Computed values

With PET-OMat-S (machine-learned potential), we obtain for ThGa (Cmcm, #63) a bulk modulus of 76 GPa.
Calculations on Al2AsSb (R3m) with PET-MAD-S 1.6 (machine-learned potential) yield a lowest optical phonon at the zone centre (negative if imaginary) of 61.18 cm⁻¹.
With PET-MAD-S 1.6 (machine-learned potential), we obtain for CuZnS₂ (P3m1, #156) a bulk modulus of 78 GPa.
With PBEsol, we obtain for CaScGa₈ (C2/m, #12) a shortest distance from Ca to its first shell of neighbours of 3.122 Å and a longest distance from Ca to its first shell of neighbours of 3.961 Å.
Calculations on Na3SbO4 (P-43n) (+1% biaxial strain in the (111) plane) with PET-OMat-S (machine-learned potential) yield a volume of 15.8 Å³ per atom. Measurements on unstrained Na3SbO4 (P2/c) find a volume of 12.21 Å³/atom (diffraction).
With bond-order (force field), we obtain for zinc-blende CdTe (F-43m, #216) (under uniaxial strain of -2.4% in the [111] direction) an energy relative to the unstrained cell of 3.092 meV/atom and a uniaxial stress, positive in tension of -1.196 GPa.
With HSE06, we obtain for SnPb₂S₃ (Immm, #71) (+4.5% isotropic strain within the (001) plane) (remark: doubtful: the gap is so narrow that the bands may be crossed or inverted) a theoretical smallest direct gap of 0.414 eV.
Calculations on Ge₄S₂SeTe (Pm, #6) (+2% isotropic strain within the (001) plane) with GW (G₀W₀@PBE) yield a theoretical smallest direct gap of 1.163 eV.
With PBEsol, we obtain for CoNiAl₂ (Cmmm, #65) an elastic Debye temperature of 520.9 K.
With r²SCAN, we obtain for TiTaNb₂Co₈ (R3m, #160) a lattice constant a of 4.699 Å, a lattice constant c of 23.04 Å, a density of 10.02 g/cm³, a mean distance to the nearest neighbour of 2.453 Å, a shortest distance from Nb to its first shell of neighbours of 2.683 Å and a longest distance from Nb to its first shell of neighbours of 2.937 Å.
Calculations on Pb₂AlNbO₆ (P4/mmm, #123) (-1% isotropic strain within the (001) plane) with PBE (remark: without LO-TO splitting) yield a highest zone-center phonon frequency of 662 cm⁻¹.
Calculations on In₂Ga₂P₃Sb (Cmm2, #35) (Imm2 configuration) with PET-OMat-S+D3(BJ) (machine-learned potential) yield an energy relative to the Amm2 order of -3.115 meV/atom.
Calculations on KLaHf₂O₆ (I-42m, #121) with vdW-DF yield a theoretical smallest direct gap of 3.725 eV.
Calculations on YScInN₃ (Cm, #8) (under +4.5% shear between [001] and [010]) with LDA yield a mean electron effective mass of 0.35 electron masses.
Calculations on La2TiVO6 (P4/mmm) with PBE yield a density of states within about 0.2 eV of the Fermi level of 0.467 states/eV per atom, a spin polarisation near the Fermi level of 24.73 % and a largest spin moment on one atom of 1.500 μB.
Calculations on VPtTe₄ (P2/m, #10) (pressure: 4 GPa) with rev-vdW-DF2 yield a net magnetic moment of 0.26 μB per atom.
With PET-OMat-S (machine-learned potential), we obtain for Ge3Si3N8 (P-6) (+1.2% biaxial strain in the (0001) plane) a volume of 11.8 Å³ per atom.
Calculations on Zr3N4 (Fd-3m) with PBEsol (remark: doubtful) yield a static dielectric constant of 113.4. In the lab, Zr3N4 (amorphous) shows a static permittivity of 36 (film, grown by atomic layer deposition).
With r²SCAN, we obtain for BaPbSn₂O₆ (P4/mmm, #123) (under uniaxial strain of -0.5% in the [001] direction) a mean electron effective mass of 0.25 electron masses.
With PBEsol, we obtain for Pb₅CdS₆ (C2/m, #12) a theoretical band gap of 0.66 eV.
Calculations on KCrF3 (I4/mcm) with PBEsol yield a lattice constant a of 5.828 Å, a lattice constant c of 8.246 Å, a density of 3.512 g/cm³ and a mean distance to the nearest neighbour of 2.228 Å. In the lab, it shows a = 6.051, c = 8.025 Å (tetragonal perovskite, 258 K, powder XRD).
Calculations on CoPt2Si6 (Immm) (at 2.5 GPa) with PBEsol yield a density of states within about 0.2 eV of the Fermi level of 0.168 states/eV per atom.
Calculations on InLi₇O₄ (Pmmm, #47) with MACE-MPA-0 (machine-learned potential) yield a volume of 11.6 Å³ per atom.
Calculations on Cs3TaNb2O9 (Cm) (on the lattice of Rb3TaNb2O9) with HSE06@PBE yield a theoretical band gap of 3.90 eV.
Calculations on NaMgVO₄ (Cmcm, #63) with PBE yield a volume of 12.4 Å³ per atom.
Calculations on NiAs-type CrSb (pressure: 5 GPa) with LDA yield a change in volume of -4.128 %.
With PBE, we obtain for Zr6CoZn (Pm-3) (remark: doubtful: it includes the strain energy of another functional's geometry) a formation energy of -0.02 eV per atom.
Calculations on NaCl-type CdS with PBE yield a Poisson's ratio (Hill average) of 0.298, a longitudinal speed of sound in a polycrystal of 4.510 km/s, a transverse speed of sound in a polycrystal of 2.419 km/s and an elastic Debye temperature of 293.1 K. Measurements on CdS (P63mc) find a Poisson's ratio of 0.38, a longitudinal speed of sound of 4.5 km/s (300 K) and a Debye temperature of 219 K. Measurements on CdS (hexagonal, class 6mm, P63mc) find a transverse speed of sound of 1800 m/s, or 1.8 km/s (piezoelectrically stiffened shear mode v4D).
Calculations on Ti₂MoWCN (Imm2, #44) (+1.5% equibiaxial strain in (001), other strain components zero) with PBE yield a mean distance to the nearest neighbour of 2.039 Å, a shortest distance from C to its first shell of neighbours of 2.054 Å and a longest distance from C to its first shell of neighbours of 2.172 Å.
Calculations on HfSiC2 (R3m) (on the lattice of TiSiC2) with PBE yield a hole mass (harmonic mean over directions) of 1.053 m_e.
Calculations on SnAl₇ (P4/mmm, #123) with optB86b-vdW yield a volume of 18.0 Å³ per atom.
With PBE, we obtain for SnGe₂Te₃ (P-3m1, #164) a volume of 29.0 Å³ per atom.